Simulation summary

CuF₆MnRb [C2/m, #12] by r²SCAN+U → volume per atom 15 Å3/atom
Al₃Cs₂F₁₂Na [R-3m, #166] by HSE06 → calculated smallest direct band-gap energy E_g,dir 9.48 eV
LaLi₃Sb₂ [P-3m1, #164] by r²SCAN+rVV10 → formation energy -1.0 eV/atom
C₂N₂O₂Sr [Fdd2, #43] by r2SCAN → formation energy -1.3 eV/atom
BeH₄Mg [Cmcm, #63] by HSE06 → formation energy -0.1 eV/atom
BaSr2Br6 [P-31m] by HSE06 → calculated smallest direct band-gap energy E_g,dir 5.72 eV
F₆InRbTl₂ [R-3, #148] by HSE06 → volume per atom 21 Å3/atom
As₂Ni₂O₁₁Sr₄ [R-3m, #166] by r2SCAN → maximum on-site magnetic moment 1.48 μ_B, μ_0M_s 0.00 T, FM stabilisation energy against the most favourable competing order -226 meV per magnetic atom
BaS₄SnSr₂ [P4/mmm, #123] by r2SCAN → formation energy -1.9 eV/atom
LuAsO4 [I41/a] by HSE06 → volume per atom 11 Å3/atom; vs experimental value: LuAsO4 (I41/amd): volume = 12.53 Å³/atom (diffraction)
CuFeS₄ [P2₁/c, #14] by PBE → total magnetic moment per atom 0.1 Bohr magnetons per atom
Ir₂Lu₅S₂Y₂ [Imm2, #44] by PBE → theoretical density 9.86 g cm⁻³, energy above the convex hull of competing phases 87 meV/atom, cohesive energy per atom 5.63 eV/atom, DOS(E_F) 0.49 per eV per atom
OS₂SnTh [P4/nmm, #129], compare: mixture by PBE against the same mixture → ΔE_PBE vs. competing-phase mixture 40 meV/atom
Cl₅MnW [P-6, #174] by r²SCAN+U → volume per atom 30 Å3/atom
GeHfTe [P4/nmm, #129] by r2SCAN → formation energy -0.8 eV/atom
fluorite CdF₂ by mBJ → calculated offset of the smallest direct gap above E_g from the modified Becke–Johnson (mBJ) potential 0.39 eV